Simulation summary

Within HSE06, a neutral Mg_{Cu} center in CuNiYMg in F-43m, no. 216 (32-atom cell, chemical potentials of the pure elements) (remark: doubtful: it includes the strain energy of another functional's geometry) is found to have a formation energy of 0.73 eV.

Within LDA, a neutral Mn vacancy in Cs2MnSe2 in Ibam (30-atom cell) (remark: not the ground state) is found to have a calculated largest energy gap near the Fermi level of 1.010 eV and a calculated E_LUMO − E_HOMO of 0.000 eV.

Sc2FeIn in P4/mmm was studied in r²SCAN, where its a-axis length equals 3.219 Å, its c equals 7.190 Å, its density equals 5.806 g/cm3, its average nearest-neighbor distance ⟨dNN⟩ equals 2.811 Å and its smallest interatomic separation equals 2.711 Å.

Within vdW-DF2, a (11-20)-oriented GaAgAu2Sc4 surface in R-3m, no. 166 (t_film = 4.7 Å) is found to have a DOS near EF (about ±0.2 eV) of 1.019 states/eV per atom.

A Hg_{In} center in AlInCu2Te4 in I-4, no. 82 (1 of 5 replaced) was studied in GGA-PBEsol (remark: doubtful), where its ΔE_sub equals 0.49 eV.

A neutral Ca_{Mg} center in Al2Zn2MgCa in P-3m1, no. 164 (36-atom simulation cell) was studied in r²SCAN, where its DOS near EF (about ±0.4 eV) equals 0.355 states/eV per atom.

Within HSE06, HgCd3Se4 in Pm, no. 6 is found to have a calculated largest energy gap near the Fermi level of 1.031 eV and a calculated E_LUMO − E_HOMO of 1.031 eV.

Within GGA-PBEsol, NiCoLaP2 in I-4m2, no. 119 (remark: without LO-TO splitting) is found to have a top zone-centre optical mode of 352 cm-1.

A sheet of NbMo3S8 in Cm (1 layer) was studied in rVV10, where its DOS near EF (about ±0.2 eV) equals 0.329 states/eV per atom.

A Se_{Sn} center in 4H-stannic sulfide (5.56% Se doping) was studied in HSE06+D3, where its calculated largest energy gap near the Fermi level equals 2.074 eV and its calculated E_LUMO − E_HOMO equals 2.074 eV. Experiment gives undoped SnS2 (4-layer polytype, P63mc) a band gap of 2.22 eV (optical absorption).

Within rMS-RPBEl, a (001)-oriented WP4 surface in C2/c, no. 15 (t_film = 8.1 Å) is found to have a DOS near EF (about ±0.2 eV) of 0.413 states/eV per atom.

Within BEEF-vdW, Co3IrHf4 in R-3m, no. 166 is found to have a DOS near EF (about ±0.4 eV) of 0.784 states/eV per atom, a DOS spin polarization near EF of 6.70 % and a largest local magnetic moment (spin contribution) of 1.226 μ_B.

Within r²SCAN+rVV10, a Mn_{V} center in VNbP in P31m, no. 157 (1 of 9 replaced) is found to have a DOS near EF (about ±0.4 eV) of 0.542 states/eV per atom.

A Sb_{Ni} center in nickel titanium trioxide (NiTiO3) in R3c, no. 161 (1 of 8 replaced) was studied in r²SCAN+rVV10 (remark: not the ground state), where its total spin magnetic moment of the cell equals 13 μ_B and its largest local magnetic moment (spin contribution) equals 1.627 μ_B.

Within MS0, a neutral V_{Ba} center (14-fold site) in Al5InCaBa4 in P-6m2, no. 187 (44-atom simulation cell) is found to have a DOS near EF (about ±0.4 eV) of 0.617 states/eV per atom.

Within SevenNet-0 (machine-learned potential), an Al_{In} center in InNi2U2 in P4/mbm, no. 127 (1 of 6 replaced) (remark: doubtful: it relaxed to a cell whose proportions differ from the given one's by over 8%) is found to have a ΔE_sub of -0.26 eV.